DFT results

Ba2CrNbS6 (Fm-3m)
functional: r²SCAN
remark: not the ground state
ρ_calc: 4.523 g/cm^3
average nearest-neighbor distance ⟨d_NN⟩: 2.599 Å
lattice constant a: 9.650 Å
avg. distance from S to its 2 NNs: 2.412 Å

ordered Al0.5Ga0.5P (P-4m2), superlattice with a 2 + 2 repeat
functional: r²SCAN
ρ_calc: 3.227 g/cm^3
average nearest-neighbor distance ⟨d_NN⟩: 2.366 Å
lattice constant a: 3.866 Å
length of lattice vector c: 10.93 Å
avg. distance from Ga to its 4 NNs: 2.365 Å
avg. distance from Al to its 4 NNs: 2.369 Å

BiClI2Zn3 (Pm)
functional: r²SCAN
ρ_calc: 4.996 g/cm^3
average nearest-neighbor distance ⟨d_NN⟩: 2.577 Å
lattice constant a: 7.082 Å
unit-cell edge length b: 4.447 Å
length of lattice vector c: 7.332 Å
conventional unit cell angle β: 91.88 deg

Li3TlI4 (Cmmm)
functional: r²SCAN
ρ_calc: 4.752 g/cm^3
average nearest-neighbor distance ⟨d_NN⟩: 3.083 Å
lattice constant a: 9.116 Å
unit-cell edge length b: 12.73 Å
length of lattice vector c: 4.413 Å
avg. distance from Li to its 6 NNs: 3.118 Å

Au2SiTe4Zn (I-4)
functional: r²SCAN
ρ_calc: 7.092 g/cm^3
average nearest-neighbor distance ⟨d_NN⟩: 2.615 Å
lattice constant a: 6.215 Å
length of lattice vector c: 12.10 Å
average distance from the Au site to its 4 nearest neighbors: 2.734 Å

F5KTi (Immm)
functional: r²SCAN
ρ_calc: 2.394 g/cm^3
average nearest-neighbor distance ⟨d_NN⟩: 1.963 Å
lattice constant a: 3.924 Å
unit-cell edge length b: 7.271 Å
length of lattice vector c: 8.848 Å
average distance from the Ti site to its 6 nearest neighbors: 1.879 Å

ordered Sc3Pd2Al0.5In0.5 (I4/mmm)
functional: r²SCAN
ρ_calc: 6.112 g/cm^3
average nearest-neighbor distance ⟨d_NN⟩: 2.860 Å
lattice constant a: 4.676 Å
length of lattice vector c: 20.80 Å
average distance from the Pd site to its 8 nearest neighbors: 2.853 Å

CdCu4Zr (F-43m)
functional: r²SCAN
ρ_calc: 8.867 g/cm^3
average nearest-neighbor distance ⟨d_NN⟩: 2.615 Å
lattice constant a: 7.000 Å
average distance from the Cd site to its 16 nearest neighbors: 2.934 Å

Au3PSSe3 (Cm)
functional: r²SCAN
ρ_calc: 7.739 g/cm^3
average nearest-neighbor distance ⟨d_NN⟩: 2.284 Å
lattice constant a: 9.886 Å
unit-cell edge length b: 7.865 Å
length of lattice vector c: 6.576 Å
conventional unit cell angle β: 131.6 deg

CoMn2Sn (F-43m)
functional: r²SCAN
ρ_calc: 8.001 g/cm^3
average nearest-neighbor distance ⟨d_NN⟩: 2.686 Å
lattice constant a: 6.203 Å
average distance from the Co site to its 8 nearest neighbors: 2.686 Å
expt.: a = 6.059 Å (polycrystal, powder XRD)

KLi2RbTe4Zr (P2)
functional: r²SCAN
ρ_calc: 3.813 g/cm^3
average nearest-neighbor distance ⟨d_NN⟩: 3.001 Å
lattice constant a: 6.640 Å
unit-cell edge length b: 6.618 Å
length of lattice vector c: 7.969 Å
conventional unit cell angle β: 113.0 deg

Au2Mg3Sc3 (P-62m)
functional: r²SCAN
ρ_calc: 5.822 g/cm^3
average nearest-neighbor distance ⟨d_NN⟩: 2.900 Å
lattice constant a: 7.594 Å
length of lattice vector c: 3.436 Å
average distance from the Au site to its 11 nearest neighbors: 2.992 Å

Rb2PtH4 (I4/mmm)
functional: HSE
ρ_calc: 4.116 g/cm^3
average nearest-neighbor distance ⟨d_NN⟩: 2.035 Å
lattice constant a: 6.053 Å
length of lattice vector c: 8.149 Å
average distance from the Rb site to its 8 nearest neighbors: 2.995 Å

PtS10Sn2Ti2 (P-3m1)
functional: r²SCAN+rVV10
ρ_calc: 4.518 g/cm^3
average nearest-neighbor distance ⟨d_NN⟩: 2.475 Å
lattice constant a: 3.546 Å
length of lattice vector c: 28.65 Å
average distance from the Ti site to its 6 nearest neighbors: 2.453 Å

Au6P3SeTe2 (Cm)
functional: GGA-PBEsol
ρ_calc: 11.18 g/cm^3
average nearest-neighbor distance ⟨d_NN⟩: 2.520 Å
unit-cell edge length b: 10.81 Å
length of lattice vector c: 6.504 Å
conventional unit cell angle β: 112.5 deg
mean distance between the P site and its first-shell neighbors: 2.629 Å

HfMoNiTi (P4mm)
functional: r²SCAN
ρ_calc: 10.01 g/cm^3
average nearest-neighbor distance ⟨d_NN⟩: 2.704 Å
lattice constant a: 3.197 Å
length of lattice vector c: 6.188 Å
average distance from the Ni site to its 14 nearest neighbors: 2.916 Å

SrRu2O6 (P-31m)
functional: r²SCAN
ρ_calc: 5.235 g/cm^3
average nearest-neighbor distance ⟨d_NN⟩: 1.996 Å
lattice constant a: 5.257 Å
length of lattice vector c: 5.112 Å
average distance from the Sr site to its 6 nearest neighbors: 2.537 Å
expt.: a = 5.201, c = 5.23 Å (293 K, X-ray powder diffraction)

ordered Al0.25Ga0.75Se (C2)
functional: r²SCAN
ρ_calc: 4.752 g/cm^3
average nearest-neighbor distance ⟨d_NN⟩: 2.440 Å
lattice constant a: 6.805 Å
unit-cell edge length b: 8.942 Å
length of lattice vector c: 6.809 Å
conventional unit cell angle β: 111.4 deg

AsB2P (P3m1), superlattice with a 3 + 3 repeat
functional: r²SCAN
ρ_calc: 4.178 g/cm^3
average nearest-neighbor distance ⟨d_NN⟩: 1.995 Å
lattice constant a: 3.297 Å
length of lattice vector c: 16.15 Å
avg. distance from P to its 4 NNs: 1.996 Å
avg. distance from As to its 4 NNs: 2.042 Å

Nb2V (I4/mmm)
functional: r²SCAN
ρ_calc: 7.960 g/cm^3
average nearest-neighbor distance ⟨d_NN⟩: 2.739 Å
lattice constant a: 3.191 Å
length of lattice vector c: 9.701 Å
average distance from the Nb site to its 8 nearest neighbors: 2.796 Å

CaAuSi (P4/nmm)
functional: r²SCAN
ρ_calc: 6.773 g/cm^3
average nearest-neighbor distance ⟨d_NN⟩: 2.792 Å
lattice constant a: 4.332 Å
length of lattice vector c: 6.928 Å
average distance from the Au site to its 4 nearest neighbors: 2.623 Å

ordered Zr0.5Ti0.5Zn5 (C2/m)
functional: r²SCAN
ρ_calc: 7.287 g/cm^3
average nearest-neighbor distance ⟨d_NN⟩: 2.646 Å
lattice constant a: 7.964 Å
unit-cell edge length b: 8.130 Å
length of lattice vector c: 5.920 Å
conventional unit cell angle β: 109.5 deg

CrAs2 (P63/mmc)
functional: r²SCAN
ρ_calc: 6.501 g/cm^3
average nearest-neighbor distance ⟨d_NN⟩: 2.404 Å
lattice constant a: 3.364 Å
length of lattice vector c: 10.52 Å
mean distance between the As site and its first-shell neighbors: 2.404 Å

Fe2Ni2In (R-3m)
functional: r²SCAN
ρ_calc: 8.785 g/cm^3
average nearest-neighbor distance ⟨d_NN⟩: 2.478 Å
lattice constant a: 4.116 Å
length of lattice vector c: 13.29 Å
average distance from the In site to its 8 nearest neighbors: 2.614 Å

A15 AuTa3 (Pm-3n), +1% [001] uniaxial strain
functional: r²SCAN
ρ_calc: 17.27 g/cm^3
average nearest-neighbor distance ⟨d_NN⟩: 2.681 Å
d_min(Au–first shell): 2.908 Å
longest Au–X distance (X = first-shell neighbor): 2.933 Å
average strain perpendicular to the loading direction: -0.218 %

Ni3Ti (Fmmm)
functional: r²SCAN
ρ_calc: 8.117 g/cm^3
average nearest-neighbor distance ⟨d_NN⟩: 2.516 Å
avg. distance from Ni to its 12 NNs: 2.530 Å

CdMg2Te3 (Cc)
functional: r²SCAN
ρ_calc: 4.394 g/cm^3
average nearest-neighbor distance ⟨d_NN⟩: 2.804 Å
lattice constant a: 7.954 Å
unit-cell edge length b: 13.78 Å
length of lattice vector c: 7.961 Å
conventional unit cell angle β: 109.5 deg

CsZn4P3 (R-3m)
functional: GGA-PBEsol
ρ_calc: 4.912 g/cm^3
average nearest-neighbor distance ⟨d_NN⟩: 2.507 Å
lattice constant a: 4.004 Å
length of lattice vector c: 35.60 Å
average distance from the Cs site to its 18 nearest neighbors: 3.777 Å

ClCu2HO (P4mm)
functional: r²SCAN+D3(BJ)
ρ_calc: 4.679 g/cm^3
average nearest-neighbor distance ⟨d_NN⟩: 1.699 Å
lattice constant a: 3.803 Å
length of lattice vector c: 4.405 Å
average distance from the Cu site to its 2 nearest neighbors: 2.013 Å

Mg2ZnO3 (P-3m1)
functional: r²SCAN
ρ_calc: 4.751 g/cm^3
average nearest-neighbor distance ⟨d_NN⟩: 2.104 Å
lattice constant a: 2.991 Å
length of lattice vector c: 7.306 Å
average distance from the Zn site to its 6 nearest neighbors: 2.135 Å

Ti3WN2 (Imma)
functional: r²SCAN
ρ_calc: 8.063 g/cm^3
average nearest-neighbor distance ⟨d_NN⟩: 2.042 Å
lattice constant a: 6.021 Å
unit-cell edge length b: 6.970 Å
length of lattice vector c: 6.978 Å
average distance from the W site to its 3 nearest neighbors: 2.081 Å

AgBi4Ni (P4/mmm)
functional: r²SCAN
ρ_calc: 10.39 g/cm^3
average nearest-neighbor distance ⟨d_NN⟩: 2.914 Å
lattice constant a: 4.786 Å
length of lattice vector c: 6.992 Å
average distance from the Bi site to its 9 nearest neighbors: 3.181 Å